DFT results

| Crystal | Symmetry | Functional | Result | experimental value |
|---|---|---|---|---|
| SnPbCs<sub>2</sub>Te<sub>4</sub> | I-42m, no. 121 | HSE06 | computed minimum direct band gap 1.85 eV | - |
| BiRb<sub>3</sub>Br<sub>6</sub> | P2<sub>1</sub>/c, no. 14 | PBE | computed minimum direct band gap 3.62 eV | - |
| Bi<sub>2</sub>Pb<sub>2</sub>O<sub>4</sub>Te | I4<sub>1</sub>/amd, no. 141 | HSE06 | computed minimum direct band gap 1.49 eV | - |
| rubidium fluoride (RbF) | Pm-3m, no. 221 | HSE06 | computed minimum direct band gap 8.40 eV | RbF (Fm-3m): band gap = 10.0 eV (approximate value) |
| Y<sub>2</sub>CaSe<sub>4</sub> | C2/m, no. 12 | HSEsol | computed minimum direct band gap 2.66 eV; density 4.51 g/cm^3; energy above the convex hull of competing phases -5 meV atom⁻¹ | Y2CaSe4 (Yb3Se4 type): density = 4.47 g/cm³ (X-ray) |
| Eu<sub>3</sub>BrCl<sub>5</sub> | P3m1, no. 156 | r2SCAN | computed minimum direct band gap 1.38 eV | - |
| CrNiAc<sub>2</sub>O<sub>6</sub> | I4/m, no. 87 | r2SCAN+U | computed minimum direct band gap 0.70 eV | - |
| mercury(II) metavanadate (HgV<sub>2</sub>O<sub>6</sub>) | C2, no. 5 | r2SCAN | computed minimum direct band gap 3.42 eV | - |
| Fe<sub>2</sub>NaKO<sub>4</sub> | Pc, no. 7 | PBE | computed minimum direct band gap 1.58 eV | - |
| SrTlF<sub>3</sub> | P4/nmm, no. 129 | HSE06 | computed minimum direct band gap 5.12 eV; density 5.70 g/cm^3 | - |
| germania (GeO<sub>2</sub>) | C2/m, no. 12 | HSE06 | computed minimum direct band gap 4.03 eV; density 5.37 g/cm^3; energy above the convex hull of competing phases 122 meV atom⁻¹ | GeO2 (phase not stated): density = 4.228 g/cm³ (given as specific gravity); GeO2 (rutile, P42/mnm): band gap = 4.68 eV (10 K, optical absorption) |
| Lu2Se3 | Pnma | HSE06 | computed minimum direct band gap 1.18 eV | - |
| SnInIBr<sub>2</sub> | Cm, no. 8 | HSE06 | computed minimum direct band gap 1.32 eV | - |
| Be<sub>2</sub>Mn<sub>2</sub>KAs<sub>3</sub> | P4mm, no. 99 | r2SCAN | computed minimum direct band gap 0.39 eV | - |
| potassium metagallate (KGaO<sub>2</sub>) | P2<sub>1</sub>2<sub>1</sub>2<sub>1</sub>, no. 19 | PBEsol | computed minimum direct band gap 3.18 eV | - |
| cesium titanium trichloride (CsTiCl<sub>3</sub>) | Cmcm, no. 63 | r2SCAN+rVV10 | computed minimum direct band gap 0.79 eV | - |